At the GGA-PBE level, Ir₃Rh₂OsRu₂ (Cmmm) shows a density of 17.23 g/cm3, an energy above the lowest-energy combination of other phases of 37 meV atom⁻¹, a crystal binding energy relative to isolated atoms of 6.92 eV per atom and a DOS(EF) of 1.06 per eV per atom.

According to r2SCAN+U, Cu2CoO3 (Pmmn) has a magnetic moment of 0.00 μ_B/atom.

At the HSE06 hybrid DFT level, KCsO₂ (Pmn2₁) shows a computed bandgap of 3.18 eV.

According to r2SCAN+U, VLuO₃ perovskite has an average volume per atom of 10.9 A^3/atom.

According to r2SCAN meta-GGA, Fe₄Mn₆Hf₅ (I4₁/a) has a computed bandgap of 0.00 eV.

According to HSE06 hybrid DFT, IrSiAs (Pmn2₁) has a computed direct band gap of 0.86 eV.

At the r2SCAN+rVV10 level, Sr₂TeI₂ (P3̄m1) shows a magnetic moment of 0.00 μ_B/atom.

According to GGA-PBE, IrBaO₃ (Pnma) has a highest magnetic moment on any atom of 0.09 μB, a magnetic polarization J of 0.00 T, an abs((N_↑ − N_↓)/(N_↑ + N_↓)) at EF of 0.0 % and an energy of the lowest non-ferromagnetic order relative to the ferromagnetic state of -3 meV per magnetic atom. Measurements on IrBaO3 (9-layer polytype, C2/m) find a saturation moment per atom of 0.006 μB (5 K, magnetisation).

According to r2SCAN meta-GGA, LiO₂ (Pnma) has a magnetic moment of 0.33 μ_B/atom.

At the r2SCAN meta-GGA level, IrFe₂Si (F4̄3m) shows a formation energy of -0.37 eV per atom.

At the r2SCAN+rVV10 level, YScSe3 (Cmcm) shows a formation energy of -2.08 eV per atom.

At the r2SCAN meta-GGA level, VMn₂O₄ (Cm) shows a magnetic moment of 0.00 μ_B/atom.

At the r2SCAN meta-GGA level, Cd₁₄Au₃Na₂ (R3̄m) shows an average volume per atom of 22.0 A^3/atom.

According to r2SCAN+rVV10, Sn₂Hf₅Te₂S₁₀ (C2/m) has a density of 5.96 g/cm3, an energy above the lowest-energy combination of other phases of 62 meV atom⁻¹ and a crystal binding energy relative to isolated atoms of 5.43 eV per atom.

According to r2SCAN meta-GGA, Tl₂RhLi (Cmcm) has a density of 10.77 g/cm3, an energy above the lowest-energy combination of other phases of 64 meV atom⁻¹, a crystal binding energy relative to isolated atoms of 2.89 eV per atom and a DOS(EF) of 0.43 per eV per atom.

At the GGA-PBE level, CsLuS2 (P63/mmc) shows an average volume per atom of 28.2 A^3/atom.